First-principles data

PBE gives the (10-10) surface of CdMn3Te4 (P-3m1) (11.0 Å film) (remark: not the ground state) an electronic DOS in a window of about ±0.2 eV centered on the Fermi energy of 0.542 states/eV per atom, a spin polarization near the Fermi level of 25.94 % and a largest single-site spin moment (m_max) of 4.074 Bohr magnetons.

PBE predicts that a (0001) slab of tantalum digermanide (thickness ~11 Å, Si replacing the outermost Ge atoms) has an electronic DOS in a window of about ±0.2 eV centered on the Fermi energy of 0.645 states/eV per atom.

optB88-vdW predicts that monoclinic Br4 Cr1 Cu1 (P2/m) has an electronic DOS in a window of about ±0.2 eV centered on the Fermi energy of 0.548 states/eV per atom, a spin polarization near the Fermi level of 87.79 % and a largest single-site spin moment (m_max) of 3.082 Bohr magnetons.

WC gives orthorhombic Co1 Hf1 Ir1 Si2 (Cmme) an electronic DOS in a window of about ±0.2 eV centered on the Fermi energy of 0.473 states/eV per atom, a spin polarization near the Fermi level of 3.86 % and a largest single-site spin moment (m_max) of 0.118 Bohr magnetons.

PBE predicts that rutile tungsten dioxide(001) surface (P42/mnm) (thickness t = 4.0 Å) has an electronic DOS in a window of about ±0.2 eV centered on the Fermi energy of 0.278 states/eV per atom.

r²SCAN gives the (001) surface of C54 TiSi2 (Fddd) (4.2 Å film) an electronic DOS in a window of about ±0.2 eV centered on the Fermi energy of 0.669 states/eV per atom.

PBEsol predicts that monoclinic Hf1 S2 Se2 Ti1 (Pm) (remark: doubtful) has an electronic DOS in a window of about ±0.2 eV centered on the Fermi energy of 0.136 states/eV per atom.

r²SCAN predicts that a (001) slab of indium (thickness ~7 Å, Al replacing the outermost In atoms) (remark: doubtful) has an electronic DOS in a window of about ±0.2 eV centered on the Fermi energy of 0.657 states/eV per atom.

PBEsol predicts that hexagonal C1 Ge1 Sn2 (P63mc) has an electronic DOS in a window of about ±0.2 eV centered on the Fermi energy of 0.223 states/eV per atom, a Hill shear modulus of 31.65 GPa, an E_VRH of 82.83 GPa, an elastic constant C11 of 105.5 GPa, an elastic constant C12 of 51.21 GPa and an elastic constant C13 of 46.71 GPa.

PBE predicts that rhombohedral Ni1 Ru1 Si4(11-20) surface (R-3m) (thickness t = 3.9 Å) (remark: doubtful) has an electronic DOS in a window of about ±0.2 eV centered on the Fermi energy of 0.319 states/eV per atom.

WC predicts that monoclinic Cu2 Pd5(100) surface (C2/m) (thickness t = 16.4 Å) has an electronic DOS in a window of about ±0.2 eV centered on the Fermi energy of 1.308 states/eV per atom.

WC gives rhombohedral Ag1 Mg1 (R-3m) an electronic DOS in a window of about ±0.2 eV centered on the Fermi energy of 0.318 states/eV per atom.

LDA gives monoclinic Al1 In1 Se2 Te1 (Cm) an electronic DOS in a window of about ±0.2 eV centered on the Fermi energy of 0.155 states/eV per atom.

PBEsol predicts that orthorhombic palladium disulfide(010) surface (thickness t = 11.2 Å) (remark: doubtful) has an electronic DOS in a window of about ±0.2 eV centered on the Fermi energy of 0.194 states/eV per atom.

r²SCAN predicts that a (0001) slab of antimony (thickness t ≈ 7 Å) (remark: doubtful) has an electronic DOS in a window of about ±0.2 eV centered on the Fermi energy of 0.068 states/eV per atom.

r²SCAN predicts that an isolated sheet of monoclinic Hf1 S2 Te2 Zr1 (Pm) (1-layer) (remark: doubtful: the k-mesh, or the interpolation on it, may be too coarse) has an electronic DOS in a window of about ±0.2 eV centered on the Fermi energy of 0.147 states/eV per atom.

PBE predicts that CsCl-type ruthenium aluminide(110) surface (thickness t = 8.4 Å) has an electronic DOS in a window of about ±0.2 eV centered on the Fermi energy of 0.858 states/eV per atom.

r²SCAN predicts that monoclinic Ga4 Ru3(001) surface (C2/m) (thickness t = 9.6 Å) has an electronic DOS in a window of about ±0.2 eV centered on the Fermi energy of 0.796 states/eV per atom.

r2SCAN+D3(BJ) predicts that Ti2Te2P (R-3m) has an electronic DOS in a window of about ±0.2 eV centered on the Fermi energy of 0.408 states/eV per atom.

PBE+SOC gives the (001) surface of rock-salt HfC (Fm-3m) (4.7 Å film) (remark: doubtful) an electronic DOS in a window of about ±0.2 eV centered on the Fermi energy of 0.127 states/eV per atom.

LDA predicts that rhombohedral C2 Cr1 Ti1(11-20) surface (R-3m) (thickness t = 7.3 Å) (remark: doubtful) has an electronic DOS in a window of about ±0.2 eV centered on the Fermi energy of 0.573 states/eV per atom.

PBE predicts that hcp cadmium metal has an electronic DOS in a window of about ±0.2 eV centered on the Fermi energy of 0.286 states/eV per atom.

AM05 predicts that hexagonal C2 W1 Zr1(11-20) surface (P-6m2) (thickness t = 9.1 Å) has an electronic DOS in a window of about ±0.2 eV centered on the Fermi energy of 0.590 states/eV per atom.

PBE+D3(BJ) predicts that an isolated sheet of 2H-vanadium disulfide (2L) has an electronic DOS in a window of about ±0.2 eV centered on the Fermi energy of 0.352 states/eV per atom, a spin polarization near the Fermi level of -23.10 % and a largest single-site spin moment (m_max) of 0.790 Bohr magnetons.

LDA predicts that tetragonal Cr2 In1(110) surface (I4/mmm) (thickness t = 4.3 Å) has an electronic DOS in a window of about ±0.2 eV centered on the Fermi energy of 0.984 states/eV per atom.

PBE predicts that the (10-10) surface of TiTaC2 (R-3m) (5.4 Å film) has an electronic DOS in a window of about ±0.2 eV centered on the Fermi energy of 0.630 states/eV per atom.

PBE predicts that a (100) slab of rhodium germanide (thickness t ≈ 9 Å) has an electronic DOS in a window of about ±0.2 eV centered on the Fermi energy of 0.666 states/eV per atom.

PBE predicts that tetragonal Cu2 Ge2 Sr1(100) surface (I4/mmm) (thickness t = 8.4 Å) (remark: doubtful) has an electronic DOS in a window of about ±0.2 eV centered on the Fermi energy of 0.418 states/eV per atom.

PBEsol predicts that tetragonal Ge2 Pd2 Sr1(100) surface (I4/mmm) (thickness t = 8.7 Å) has an electronic DOS in a window of about ±0.2 eV centered on the Fermi energy of 0.575 states/eV per atom.

PBEsol gives B20 manganese monosilicide an electronic DOS in a window of about ±0.2 eV centered on the Fermi energy of 0.680 states/eV per atom, a spin polarization near the Fermi level of -37.10 % and a largest single-site spin moment (m_max) of 0.910 Bohr magnetons. Measurements on it find an ordered moment of 0.4 μB (cubic B20, for Mn, 0 K).

PBE predicts that trigonal Al1 Cu1 Ni1(11-20) surface (P3m1) (thickness t = 5.4 Å) has an electronic DOS in a window of about ±0.2 eV centered on the Fermi energy of 0.616 states/eV per atom.

PBEsol gives α-iron(111) surface (thickness t = 8.9 Å) an electronic DOS in a window of about ±0.2 eV centered on the Fermi energy of 1.264 states/eV per atom, a spin polarization near the Fermi level of 12.89 % and a largest single-site spin moment (m_max) of 2.685 Bohr magnetons.